First-principles data

Within rSCAN, NiAgCu₂ (space group P4/mmm) (remark: doubtful) is found to have a density of states within about 0.2 eV of the Fermi energy of 0.491 states/eV per atom and a ⟨v_F⟩ of 5.190 10⁵ m/s. Sr2PbNbO6 (space group P4/mmm) was studied in DFT (LDA), where its density of states within about 0.2 eV of the Fermi energy equals 0.085 states/eV per atom. Sn₂SiC₃ (space group Cm) was studied in DFT-PBE, where its density of states within about 0.2 eV of the Fermi energy equals 0.237 states/eV per atom. B1 yttrium antimonide (keeping the YBi lattice) was studied in DFT (LDA), where its density of states within about 0.2 eV of the Fermi energy equals 0.146 states/eV per atom. NbSnS₂Se₂ (space group P3m1) was studied in DFT (LDA), where its density of states within about 0.2 eV of the Fermi energy equals 0.403 states/eV per atom. tantalum (space group Im3̄m) (at a pressure of 2 GPa) was studied in DFT-r2SCAN, where its density of states within about 0.2 eV of the Fermi energy equals 1.250 states/eV per atom and its ⟨v_F⟩ equals 6.202 10⁵ m/s. ZrV₂W₃ (space group Cmmm) was studied in DFT-PBEsol, where its density of states within about 0.2 eV of the Fermi energy equals 0.958 states/eV per atom. MnNiSe₂ (space group R3̄m) was studied in DFT-PBEsol (remark: doubtful), where its density of states within about 0.2 eV of the Fermi energy equals 0.343 states/eV per atom, its ⟨v_F⟩ equals 4.341 10⁵ m/s, its spin polarisation of the electronic states near the Fermi level equals 42.88 % and its largest local spin magnetic moment μ_spin equals 3.700 μB. Na (space group Im-3m) was studied in PW91, where its density of states within about 0.2 eV of the Fermi energy equals 0.438 states/eV per atom, its ⟨v_F⟩ equals 11.19 10⁵ m/s, its intraband plasma frequency ω_p (isotropic average) equals 6.173 eV and its ρ_0λ averaged over transport directions equals 14.07 10⁻¹⁶ Ω m². Experiment gives Na (Im-3m) a plasma energy of 5.7 eV (by fitting optical data). PtCoB₂ (space group I4̄m2) was studied in DFT-PBE, where its density of states within about 0.2 eV of the Fermi energy equals 0.280 states/eV per atom. Zr4AgCu (space group C2/m) (+2.25% biaxial strain in the (010) plane) was studied in DFT (LDA), where its density of states within about 0.2 eV of the Fermi energy equals 0.727 states/eV per atom. Within DFT-PBE, ordered Au₂Sn₀.₅Si₀.₅Sb₂ (space group Amm2) (remark: doubtful) is found to have a density of states within about 0.2 eV of the Fermi energy of 0.515 states/eV per atom. Within DFT-PBEsol, VPtNi (space group Imm2) (ε_[100] = +2%, uniaxial) is found to have a density of states within about 0.2 eV of the Fermi energy of 0.828 states/eV per atom, a ⟨v_F⟩ of 3.347 10⁵ m/s, a strain energy of 4.459 meV atom⁻¹ and a uniaxial stress (tension positive) of 4.983 GPa. Within LDA (VWN), NaCl-type tin antimonide ((001) plane strained biaxially by +2.4%) is found to have a density of states within about 0.2 eV of the Fermi energy of 0.491 states/eV per atom and a ⟨v_F⟩ of 12.76 10⁵ m/s. ZrSe2 (space group P-3m1) (at 2 GPa) was studied in r2SCAN+rVV10 (remark: doubtful), where its density of states within about 0.2 eV of the Fermi energy equals 0.042 states/eV per atom. MgMnPCl (space group R3m) was studied in DFT-r2SCAN (remark: not the ground state), where its density of states within about 0.2 eV of the Fermi energy equals 0.293 states/eV per atom, its ⟨v_F⟩ equals 1.979 10⁵ m/s, its spin polarisation of the electronic states near the Fermi level equals -58.93 % and its largest local spin magnetic moment μ_spin equals 4.270 μB.